Formula	Symmetry	System	Functional	Remark	Average volume per atom [Å³/atom]	experimental value
InGa3O6	Cm	external pressure of 12 GPa	GFN1-xTB (tight binding)	-	10.5	-
ZrSe2	Pca2_1	-	GFN1-xTB (tight binding)	-	22.9	-
cubic perovskite SrTiO3	-	under uniaxial strain of +1.6% in the [111] direction	PBE+U	-	12.5	unstrained SrTiO3 (Pm-3m): volume 11.91 Å³/atom (diffraction)
W2MoCrN4	P3m1	under biaxial strain of -1% in the (10-10) plane	PBE	doubtful	9.6	-
Cd2SeTe	R-3m	-	PBE	-	26.2	-
PtPdSi	F-43m	-	PBEsol	-	15.1	-
KLaHf2O6	Fm-3m	at 9 GPa	MACE-MPA-0 (machine-learned potential)	-	13.3	-
HgCdTe2	P-4m2	-	PET-OMat-S+D3(BJ) (machine-learned potential)	-	35.0	-
Fe3Ni5	Pmm2	-	EAM (force field)	-	11.2	-
stannite-type Cu2HgSnSe4	-	-	LDA	-	23.4	volume 24.25 Å³/atom (diffraction)
B2 RuAl	-	-	PBEsol	-	13.2	volume 13.39 Å³/atom (diffraction)
Ag2PdP2O7	C2/c	under biaxial strain of +2% in the (010) plane	PET-OMat-S (machine-learned potential)	-	14.6	unstrained Ag2PdP2O7 (C2/c): volume 13.71 Å³/atom (293 K, diffraction)
Ga4PAs3	P-43m	-	GFN1-xTB (tight binding)	-	23.6	-
K2NaCl3	I4/mmm	under biaxial strain of -2% in the (001) plane	PBE	-	28.4	-
ScAlO3	C2/m	under uniaxial strain of -2% in the [010] direction	MACE-MPA-0 (machine-learned potential)	-	10.5	unstrained ScAlO3 (Pnma): volume 9.30 Å³/atom (293 K, diffraction)
HgZnSe2	P3m1	under biaxial strain of +0.8% in the (10-10) plane	LDA	-	25.0	-
Cu2O	Pn-3m	+2.4% biaxial strain in the (111) plane	SevenNet-0+D3(BJ) (machine-learned potential)	-	12.5	unstrained Cu2O (Pn-3m): volume 12.96 Å³/atom (diffraction)
TlInP2	R3m	-	PBE	-	27.5	-
SiO2	Imma	under biaxial strain of +1.6% in the (100) plane	non-SCC DFTB (tight binding)	-	18.2	unstrained SiO2 (P3121): volume 12.56 Å³/atom (diffraction)
cubic CoGe	-	external pressure of 6 GPa	PET-MAD-S 1.6 (machine-learned potential)	-	11.5	-
MgHg2SeTe2	P3m1	-	LDA	-	30.9	-
scheelite-type HfSiO4	-	-	PBE	-	9.9	HfSiO4 (I41/amd): volume 10.73 Å³/atom (diffraction)
HfVMoN3	P3m1	external pressure of 4.5 GPa	SevenNet-l3i5 (machine-learned potential)	-	10.0	-
In4SbAs3	P3m1	-	PBEsol	-	29.8	-